Calculated properties

Within PBE+D3(BJ), β-GaS (P63/mmc) (+4.5% biaxial strain in the (0001) plane) is found to have a length of lattice vector a of 3.748 Å, a cell length c of 15.03 Å, a mass per unit volume of 3.697 g/cm³, a mean NN distance of 2.388 Å, a shortest Ga–neighbor distance in the first coordination shell of 2.388 Å and a distance from Ga to its farthest first-shell neighbor of 2.454 Å. As measured, unstrained GaS (hP8, P63/mmc) has a = 3.585, c = 15.5 Å. As measured, unstrained GaS (hexagonal (lamellar), P63/mmc) has a density of 3.86 g/cm³.

Within GGA-PBEsol, PX-phase TiPbO3 (+2% biaxial strain in the (110) plane) is found to have a cell length c of 3.848 Å, a mass per unit volume of 6.774 g/cm³, a mean NN distance of 1.922 Å, a shortest Pb–neighbor distance in the first coordination shell of 2.230 Å, a distance from Pb to its farthest first-shell neighbor of 2.612 Å and a strain perpendicular to the (110) plane of -1.310 %. When unstrained TiPbO3 (I4/m) is measured, a = 12.385, c = 3.82 Å (293 K, synchrotron powder diffraction). When unstrained TiPbO3 (P4mm) is measured, the density is 7.72 g/cm³ (ceramic).

Within SevenNet-l3i5+D3(BJ) (machine-learned potential), Ga5As2Sb3 (#160) (-1% biaxial strain in the (0001) plane) is found to have a volume per atom of 25 Å³/atom.

Within r²SCAN, ZrGeO4 (#31) (+3% biaxial strain in the (100) plane) is found to have a volume per atom of 12 Å³/atom. Experimentally, unstrained ZrGeO4 (I41/a) has a volume of 10.41 Å³/atom (diffraction).

Within GGA-PBE, SnInSc6C2 (#225) (+2% uniaxial strain along [110]) is found to have a density of states N(E) averaged over approximately EF ± 0.2 eV of 0.362 states/eV per atom, a ΔE vs. the undeformed cell of 4.155 meV/atom and a stress along the uniaxial loading direction (positive for tension) of 3.645 GPa.

NiWTi2Si4 (#6) was studied in GGA-PBE, where its density of states N(E) averaged over approximately EF ± 0.2 eV equals 0.473 states/eV per atom.

Within GGA-PBEsol, NiPdPtCo (#99) is found to have a density of states N(E) averaged over approximately EF ± 0.2 eV of 1.174 states/eV per atom, a Fermi-surface average of vF of 3.206 10⁵ m/s, a spin polarization P close to the Fermi level of -63.69 % and a maximum atom-resolved spin moment of 1.960 μB.

HgCd3S3Se (#6) (-1.5% uniaxial strain along [001]) was studied in PBE+D3, where its computed lowest direct bandgap equals 0.619 eV.

SnHfSr2O6 (#123) was studied in GGA-PBEsol (remark: doubtful), where its directional harmonic mean hole mass ⟨1/mh*⟩⁻¹ equals 1.125 mₑ.

Within MACE-MPA-0 (machine-learned potential), Co7Fe (#35) (+2% uniaxial strain along [010]) is found to have a volume per atom of 11 Å³/atom.

NiHoSi (#62) was studied in GGA-PBE, where its volume per atom equals 17 Å³/atom.

ZrHf3O8 (#25) was studied in GGA-PBE (remark: doubtful), where its directional harmonic mean hole mass ⟨1/mh*⟩⁻¹ equals 1.213 mₑ.